DFT results

We ran WC on Cd$_3$Cu$_2$P$_{10}$ (space group R3m, no. 160) (+1% uniaxial deformation along [1$\bar{1}$00]) and found that its hole conductivity effective mass (directional harmonic mean) is 0.305 mₑ. When GaSeTeTl (space group R3m, no. 160) is calculated with LDA, the density of states N(E) averaged over approximately E$_F$ ± 0.2 eV is 0.102 states/eV per atom. When Ti3Ni3SiGe2 (space group P-62m) is calculated with revPBE, the formation energy from the elements is -0.7 eV/atom. When Cu$_3$ScSe$_3$ (space group R$\bar{3}$, no. 148) ((0001) biaxial strain, ε = -1.5%) is calculated with PBE0, the theoretical E$_g$ is 2.3 eV. When Al$_2$Pd (space group Fm$\bar{3}$m, no. 225) is calculated with EAM (force field) (remark: without LO-TO splitting), the maximum zone-center phonon frequency (no LO-TO splitting) is 210 cm-1. When NbSn$_2$ (space group Fddd, no. 70) (uniaxial [001] strain of +2.4%, laterally clamped) is calculated with LDA, the density of states N(E) averaged over approximately E$_F$ ± 0.4 eV is 0.545 states/eV per atom. When F$_4$InNa (space group R$\bar{3}$m, no. 166) is calculated with PET-MAD-S 1.6 (machine-learned potential), the lowest zone-center optical phonon frequency (negative if imaginary) is 117.1 cm-1. When MgSnZn2O4 (space group P-42m) (-0.8% uniaxial strain along [001]) is calculated with PBE, the mean transverse normal strain is 0.320 %. When ordered AlP$_{0.5}$As$_{0.25}$Sb$_{0.25}$ (space group P$\bar{4}$2m, no. 111) (-1.2% uniaxial deformation along [110]) is calculated with MACE-MPA-0 (machine-learned potential) (remark: without LO-TO splitting), the maximum zone-center phonon frequency (no LO-TO splitting) is 377 cm-1. When CuFI$_2$V (space group C2/m, no. 12) is calculated with PBEsol, the a is 7.926 Å, the b lattice parameter is 7.515 Å, the c lattice constant is 7.682 Å, the theoretical density is 5.756 g/cc, the average nearest-neighbour interatomic distance is 2.404 Å and the conventional unit cell angle β is 102.4 deg. When FePtNi2 (space group P2/m) (+2.25% biaxial strain in the (010) plane) is calculated with MACE-MPA-0 (machine-learned potential), the strain energy per atom is 9.335 meV/atom and the mean in-plane stress (negative in compression) is 4.867 GPa. When CuCd (space group Pm-3m) is calculated with AM05 (remark: without LO-TO splitting), the maximum zone-center phonon frequency (no LO-TO splitting) is 171 cm-1. When Bi$_3$GeSbSe$_7$ (space group P3m1, no. 156) is calculated with BLYP (remark: doubtful: it includes the strain energy of another functional's geometry), the formation energy from the elements is -0.3 eV/atom. When Al$_2$B$_2$N$_3$P (space group P3m1, no. 156) is calculated with PBE+D3(BJ), the a is 2.646 Å, the c lattice constant is 14.96 Å, the theoretical density is 2.719 g/cc and the average nearest-neighbour interatomic distance is 1.861 Å. When O$_9$SnSr$_3$Ti$_2$ (space group P4/mmm, no. 123) is calculated with r2SCAN, the theoretical minimum direct energy gap is 2.657 eV. We ran PBEsol on BIn$_2$N$_3$ (space group Cmc2$_1$, no. 36) and found that its hole conductivity effective mass (directional harmonic mean) is 0.790 mₑ. When TiMoN (space group P3m1) (on the lattice of TiMoC) is calculated with PBE, the density of states N(E) averaged over approximately E$_F$ ± 0.2 eV is 0.439 states/eV per atom and the avg. Fermi velocity v$_F$ is 4.785 10⁵ m/s. We ran HSE06 on YSc4In3N8 (space group Pm) (+1% biaxial strain in the (001) plane) and found that its theoretical minimum direct energy gap is 2.299 eV. When GeSb$_2$Se$_2$Te$_2$ (space group I$\bar{4}$m2, no. 119) (at 1 GPa) is calculated with r2SCAN, the average volume per atom is 28 Å³/atom. When sinoite (disilicon dinitride oxide) ((001) biaxial strain, ε = +0.5%) is calculated with PBE0@PBE, the theoretical E$_g$ is 7.1 eV. We ran PBEsol on BiCsO$_6$Zr$_2$ (space group P4/mmm, no. 123) and found that its theoretical minimum direct energy gap is 2.489 eV. We ran WC on NaCl-type silver fluoride and found that its avg. Fermi velocity v$_F$ is 2.153 10⁵ m/s. We ran PBE on C$_5$Si$_4$Ti (space group R3m, no. 160) and found that its electron effective mass is 0.98 mₑ. When C$_2$N$_2$Ti$_3$V (space group Cm, no. 8) is calculated with PBEsol, the density of states N(E) averaged over approximately E$_F$ ± 0.2 eV is 0.412 states/eV per atom. We ran vdW-DF-cx on GaLiMg$_6$O$_8$ (space group P4/mmm, no. 123) (+2% uniaxial deformation along [110]) and found that its hole conductivity effective mass (directional harmonic mean) is 1.440 mₑ. When W2MoReS8 (space group Cm) is calculated with optB88-vdW (remark: doubtful: it includes the strain energy of another functional's geometry), the formation energy from the elements is -0.9 eV/atom. When In2GaAl3P2N4 (space group P1) (+3.6% biaxial strain in the (001) plane) is calculated with rev-vdW-DF2, the hole conductivity effective mass (directional harmonic mean) is 0.303 mₑ. When scandium aluminate (space group R32, no. 155) is calculated with PBEsol, the average volume per atom is 10 Å³/atom. Experiment gives ScAlO3 (Pnma) a volume of 9.30 Å³/atom (283 K, diffraction). When LaLuO3 (space group P3m1) (+1.6% uniaxial strain along [0001]) is calculated with SevenNet-l3i5+D3(BJ) (machine-learned potential), the strain energy per atom is 1.257 meV/atom and the σ$_{uniaxial}$ (tensile > 0) is 1.754 GPa. We ran GFN1-xTB (tight binding) on HfN$_4$Si$_2$ (space group R3m, no. 160) (ε$_{biax}$ = -3% in the (11$\bar{2}$0) plane, all other strains zero) and found that its hole conductivity effective mass (directional harmonic mean) is 1.798 mₑ, its strain energy per atom is 26.58 meV/atom and its mean in-plane stress (negative in compression) is -15.08 GPa. We ran HSE06 on LiMg$_6$MnO$_8$ (space group P4/mmm, no. 123) ((100) biaxial strain, ε = +2%) and found that its maximum site-projected spin moment is 3.369 Bohr magnetons. We ran PET-OMat-S (machine-learned potential) on diplatinum silicide (space group P6$_3$/mmc, no. 194) (at 3 GPa) and found that its average volume per atom is 15 Å³/atom. As measured, Pt2Si (I4/mmm) at ambient pressure has a volume of 15.49 Å³/atom (diffraction).